ZnSrBa (space group P4/nmm) was studied in isotropic Eliashberg theory in r²SCAN, where its isotropic Migdal–Eliashberg critical temperature equals 0.0 K.
Within isotropic Eliashberg theory in r²SCAN, MgLiGe (space group F4̄3m) (spin-orbit: if heavy) is found to have an isotropic Migdal–Eliashberg critical temperature of 0.8 K.
Ga₄NiTb (space group Cmcm) was studied in isotropic Eliashberg theory in r²SCAN, where its isotropic Migdal–Eliashberg critical temperature equals 0.6 K.
Within isotropic Eliashberg theory in r²SCAN, In₃MgSr (space group I4̄m2) is found to have an isotropic Migdal–Eliashberg critical temperature of 0.0 K.
Ti₅ON₄ (space group I4/m) (spin-orbit: if heavy) was studied in isotropic Eliashberg theory in r²SCAN, where its isotropic Migdal–Eliashberg critical temperature equals 10.6 K.
silver subfluoride (Ag2F) (space group P-3m1) was studied in isotropic Eliashberg theory in PBEsol, where its isotropic Migdal–Eliashberg critical temperature equals 0.0 K. When it is measured, the superconducting temperature is 0.066 K.
ZrSc₂N₃ (space group Immm) was studied in isotropic Eliashberg theory in r²SCAN, where its isotropic Migdal–Eliashberg critical temperature equals 0.2 K.
AgCu₅ (space group P4/mmm) was studied in isotropic Eliashberg theory in r²SCAN, where its isotropic Migdal–Eliashberg critical temperature equals 0.0 K.
Within isotropic Eliashberg theory in r²SCAN, Sc₃SeS₂ (space group P3̄m1) (spin-orbit: if heavy) is found to have an isotropic Migdal–Eliashberg critical temperature of 7.0 K.
Sc₅Se₇ (space group C2/m) was studied in isotropic Eliashberg theory in r²SCAN, where its isotropic Migdal–Eliashberg critical temperature equals 0.0 K.
Within isotropic Eliashberg theory in PBEsol, Ti₄CN₃ (space group R3̄m) is found to have an isotropic Migdal–Eliashberg critical temperature of 4.1 K.
Within isotropic Eliashberg theory in r²SCAN, Sc5Pd4Si6 (space group Immm) is found to have an isotropic Migdal–Eliashberg critical temperature of 0.0 K.